DFT results

Task: estimate the HSE06 result for YBiO4 (C2/c).
Answer: V/N 13.1 Å³ per atom

Q: What does PBEsol give for MgCdScN (P2/m) (m/n superlattice, m = 1, n = 1)?
A: The V/N is 17.6 Å³ per atom.

Q: What does r2SCAN+D3(BJ)-ATM give for YLa3O (Pm-3m)?
A: The V/N is 27.6 Å³ per atom.

Q: What does PET-OMat-S+D3(BJ) (machine-learned potential) give for SrCeN2 (R-3m)?
A: The V/N is 16.9 Å³ per atom.
In experiments on it, the volume is 17.00 Å³/atom (diffraction).